DFT results

Formula, Space group, System, Functional, Remark, Result, measured
CaCoF5, C2/m, -3% biaxial strain in the (001) plane, r²SCAN, -, atomic volume 13.7 Å^3/atom, -
IrGe, Pnma, -, GGA-PBEsol, -, N(E) within ~0.2 eV of EF 0.565 states/eV per atom, -
tetragonal CaCoNiSi2, "I-4m2, tetragonal", on the lattice of CaCoNiGe2, r²SCAN, -, N(E) within ~0.2 eV of EF 0.423 states/eV per atom; DOS spin polarization near EF 18.47 %; highest spin moment of any atom 1.011 μB; orbital magnetic moment of the most magnetic element 0.035 μB, -
tetragonal BeCu2SiS4, "I-4, tetragonal", -, GGA-PBEsol, -, atomic volume 16.3 Å^3/atom, -
huanzalaite (magnesium tungsten oxide), -, -0.5% uniaxial strain along [010], TM, -, calculated Eg (direct) 3.402 eV, "MgWO4 (P2/c): optical gap 4.17 eV (at an unstated temperature, by ultraviolet–visible spectroscopy, on a sample made by solid-state reaction)"
tetragonal CrCoCuIn, "P4/nmm, tetragonal", -, MS1, doubtful: it includes the strain energy of another functional's geometry, enthalpy of formation 0.11 eV/atom, -
triclinic C24H10F24N10Rh2, "P-1, triclinic", at 0.5 GPa, rVV10, -, atomic volume 11.6 Å^3/atom, "C24H10F24N10Rh2 (P-1) at ambient pressure: volume 12.58 Å³/atom (100 K, diffraction)"
monoclinic C2H6Zn, "P21/c, monoclinic", at 0.5 GPa, r2SCAN+D3(BJ), -, electron effective mass 0.90 m_0, -
rhombohedral NiCo2HfO6, "R3, rhombohedral", -, GGA-PBEsol, doubtful, electron effective mass 2.88 m_0, -
K2N2Cl, C2/m, +1.5% uniaxial strain along [100], GGA-PBEsol, -, N(E) within ~0.2 eV of EF 0.540 states/eV per atom; strain energy 0.303 meV atom⁻¹; axial stress under uniaxial loading (tensile positive) 0.298 GPa, -
GeSc2HfO6, P-6m2, -, LDA, -, N(E) within ~0.2 eV of EF 0.163 states/eV per atom, -
orthorhombic Al8Sb7As, "Fmm2, orthorhombic", -, PET-OMAD-S+D3(BJ) (machine-learned potential), -, lowest optical phonon frequency at Γ (imaginary shown as negative) 56.66 cm-1, -
rhombohedral GeBi2Se2Te2, "R-3m, rhombohedral", -, SevenNet-l3i5 (machine-learned potential), doubtful: it relaxed to a cell whose proportions differ from the given one's by over 8%, enthalpy of formation -0.07 eV/atom, -
rhombohedral CdAl4Sb4Se, "R3m, rhombohedral", -2.4% uniaxial strain along [11-20], LDA, -, electron effective mass 0.09 m_0, -
tetragonal NiAg7, "I4/mmm, tetragonal", -, LAK, -, N(E) within ~0.2 eV of EF 0.336 states/eV per atom, -
trigonal TeAsCl, "P3m1, trigonal", -, LDA, -, atomic volume 25.0 Å^3/atom, -
orthorhombic Y2ZnIn, "Imm2, orthorhombic", -, BEEF-vdW, -, atomic volume 25.3 Å^3/atom, -
monoclinic C2H6O6, "P21/c, monoclinic", -, r2SCAN+D3(BJ), doubtful, hole conductivity effective mass (directional harmonic mean) 1.684 m_0, -
trigonal TiW3Co8, "P3m1, trigonal", -, PET-OMat-S (machine-learned potential), -, elastic modulus C44 76.91 GPa; Poisson's ratio (Hill) 0.298; longitudinal acoustic velocity (polycrystalline average) 5.359 km s⁻¹; aggregate shear-wave velocity VS 2.876 km s⁻¹; Debye temperature ΘD from the average sound velocity 417.0 K, -
TiNb15, Pm-3m, +2.4% biaxial strain in the (110) plane, HSE, -, atomic volume 17.8 Å^3/atom, -
C26H12Se8, P-1, -, r2SCAN+D3(BJ), doubtful, electron effective mass 4.38 m_0, -
trigonal Zn5HgSe3Te3, "P3m1, trigonal", -, HLE16, -, median optical excitation energy 5.140 eV, -
Zn5Te2SSe2, P1, P1 order with 67% unlike pairs, r2SCANh, -, calculated electronic band gap 2.42 eV, -
hexagonal Y3PdNiCuSi3, "P-6, hexagonal", -, SevenNet-0 (machine-learned potential), -, elastic modulus C44 29.60 GPa; Poisson's ratio (Hill) 0.411; longitudinal acoustic velocity (polycrystalline average) 4.558 km s⁻¹; aggregate shear-wave velocity VS 1.771 km s⁻¹; Debye temperature ΘD from the average sound velocity 228.1 K, -
tetragonal MgTaPd6, "P4/mmm, tetragonal", -, rev-vdW-DF2, -, N(E) within ~0.2 eV of EF 0.488 states/eV per atom, -
Ru2NiAl, Fm-3m, -1% biaxial strain in the (001) plane, PET-OMat-S (machine-learned potential), -, "strain energy 1.121 meV atom⁻¹; average in-plane normal stress (+ tensile, − compressive) -1.377 GPa", -
orthorhombic SrNiF4, "Cmcm, orthorhombic", on the lattice of SrHgF4, HSE, -, calculated electronic band gap 5.44 eV, -
trigonal SbGa3P4, "P3m1, trigonal", -, r²SCAN, -, enthalpy of formation -0.20 eV/atom, -
Zr6NiGa2, P-62m, -, GAM, -, atomic volume 20.2 Å^3/atom, -
RuPtCuAl, F-43m, -, HSEsol, "doubtful: the average over energy may be far from the value at the Fermi level itself, and can even change the other way", N(E) within ~0.2 eV of EF 0.585 states/eV per atom, -
tetragonal Ca2PdGa3Al4, "P-4m2, tetragonal", -, r2SCAN+rVV10, -, N(E) within ~0.2 eV of EF 0.293 states/eV per atom, -
rhombohedral Pb2MgSnTe4, "R3m, rhombohedral", -, HSE, doubtful: it includes the strain energy of another functional's geometry, enthalpy of formation -0.52 eV/atom, -